Calculated properties

Formula, Symmetry, Case, measured, Functional, Remark, Maximum zone-center phonon frequency (no LO-TO splitting) [1/cm]
YLi4Ag, F-43m, -, -, HSE06, without LO-TO splitting, 513
rhombohedral KN₃, "R3̄m, #166", -, "KN3 (I4/mcm): highest zone-centre phonon 2030 cm⁻¹ (powder, IR spectroscopy)", PBEsol, without LO-TO splitting, 2171
rhombohedral BaH₆Pd, "R3̄m, #166", -, -, HSE06, without LO-TO splitting, 2040
tetragonal AsCaMg₂N, "P4/mmm, #123", -, -, PBEsol, without LO-TO splitting, 511
10H-SiC, P3m1, -1% uniaxial strain along [0001], "unstrained SiC (3C (zinc blende), F-43m): highest zone-centre phonon 797.5 cm⁻¹ (292 K, FTIR reflectance)", r²SCAN, without LO-TO splitting, 981
B2 CuPd, -, "-1.5% (111) biaxial strain, out-of-plane dimension fixed", -, PBEsol, without LO-TO splitting, 243
rhombohedral HSe₂Y, "R3m, #160", -, -, PET-OMat-S (machine-learned potential), without LO-TO splitting, 1010
NaLiRaSnSe4, I-4, +1.2% uniaxial strain along [001], -, PBEsol, without LO-TO splitting, 339
triclinic ordered CuIn₀.₅Al₀.₅SSe, "P1, #1", -, -, HISS, without LO-TO splitting, 435
rhombohedral Au₂In₂SbSn, "R3m, #160", -, -, r²SCAN, without LO-TO splitting, 130
tetragonal ordered In₀.₈Al₀.₂Sb, "I4̄m2, #119", -, -, PBEsol, without LO-TO splitting, 300
Zn2Y2Cu2As3P, Cm, -, -, r²SCAN, without LO-TO splitting, 287